Calculated properties

## YInAlP3 [I4mm]
DFT-PBE results
formation energy per atom: -0.6 eV/atom

## MgAuP [P-62m]
PET-OMat-S (machine-learned potential) results
formation energy per atom: -0.3 eV/atom

## Mo2SSeTe2 [P-6m2], P-6m2 order with 14% unlike pairs
rev-vdW-DF2 results
formation energy per atom: -0.5 eV/atom

## NbVSi2 [Cmmm]
DFT-PBEsol results
remark: doubtful: it includes the strain energy of another functional's geometry
formation energy per atom: -0.4 eV/atom

## YPtSb [F-43m]
AM05 results
formation energy per atom: -1.2 eV/atom

## TiNbSi2 [Immm]
DFT-r2SCAN results
remark: doubtful: it includes the strain energy of another functional's geometry
formation energy per atom: -0.5 eV/atom

## WTaS4 [P-3m1]
DFT (LDA) results
formation energy per atom: -1.2 eV/atom

## SbAlPAs [P3m1]
DFT-PBEsol results
formation energy per atom: 0.0 eV/atom

## W2SiGe [C2/m]
DFT-PBEsol results
remark: doubtful: it relaxed to a cell whose proportions differ from the given one's by over 8%
formation energy per atom: 0.3 eV/atom

## WTa [Cmmm]
MACE-MPA-0 (machine-learned potential) results
formation energy per atom: -0.1 eV/atom

## ordered TiSi0.5Ge0.5 [Immm]
PET-OMAD-S (machine-learned potential) results
formation energy per atom: -0.6 eV/atom

## NiCuAl2 [P2/m]
revPBE results
remark: doubtful: it includes the strain energy of another functional's geometry
formation energy per atom: -0.2 eV/atom

## Li2Cd2NAs [R3m]
DFT-PBEsol results
formation energy per atom: -0.2 eV/atom

## V6SbN2 [P312]
PW91 results
formation energy per atom: -0.3 eV/atom

## Y2Sc2InN5 [R3m]
DFT-r2SCAN results
remark: doubtful: it includes the strain energy of another functional's geometry
formation energy per atom: -1.6 eV/atom

## NiSi2 [I4/mmm]
DFT (LDA) results
formation energy per atom: 0.0 eV/atom
measured: NiSi2 (Fm-3m): formation enthalpy -87.7 kJ/mol (thermochemical value of Oelsen and Samson-Himmelstjerna)

## Rb2Sr8Si3S5 [Fmm2]
DFT-PBEsol results
remark: doubtful: it includes the strain energy of another functional's geometry
formation energy per atom: -1.0 eV/atom

## KCuCl3 [Pm-3m]
LAK results
formation energy per atom: -1.4 eV/atom
measured: KCuCl3 (P21/c): formation enthalpy -667 kJ/mol (single crystal, 298.15 K)

## HfGeTi2Se8 [Pmm2]
r2SCAN+rVV10 results
formation energy per atom: -0.9 eV/atom

## KLaZr2O6 [Pmm2]
vdW-DF-cx results
remark: doubtful: it includes the strain energy of another functional's geometry
formation energy per atom: -3.5 eV/atom

## NbTe2, atomically thin sheet
DFT-PBE results
formation energy per atom: -0.4 eV/atom

## Pb2BiTaO6 [Pmm2]
r2SCAN+rVV10 results
remark: doubtful: it includes the strain energy of another functional's geometry
formation energy per atom: -1.9 eV/atom

## CuO2 [Fd-3m]
vdW-DF2 results
remark: doubtful
formation energy per atom: -0.2 eV/atom

## MgSnN2 [R3m]
DFT (LDA) results
formation energy per atom: -0.5 eV/atom

## Eu3Pd20Si6 [Fm-3m]
PBE+U results
formation energy per atom: -0.7 eV/atom

## InGaTe2 [I222]
DFT (LDA) results
formation energy per atom: -0.2 eV/atom

## Sr2RuSnO6 [P4/mmm]
DFT-r2SCAN results
remark: doubtful: it includes the strain energy of another functional's geometry
formation energy per atom: -2.2 eV/atom

## ZrPtSe4 [P2/m]
PET-MAD-S 1.6 (machine-learned potential) results
remark: doubtful: it includes the strain energy of another functional's geometry
formation energy per atom: -0.9 eV/atom

## MoReSe4 [P-6m2]
DFT (LDA) results
remark: doubtful: it includes the strain energy of another functional's geometry
formation energy per atom: -0.4 eV/atom

## MnPtSb [F-43m]
SevenNet-0 (machine-learned potential) results
formation energy per atom: -0.4 eV/atom

## H2CdO2 [P-3m1]
DFT (LDA) results
formation energy per atom: -1.3 eV/atom
measured: formation enthalpy -560.7 kJ/mol (hexagonal, 298 K)

## CeAgSb2 [P4/nmm]
DFT-PBEsol results
formation energy per atom: -0.7 eV/atom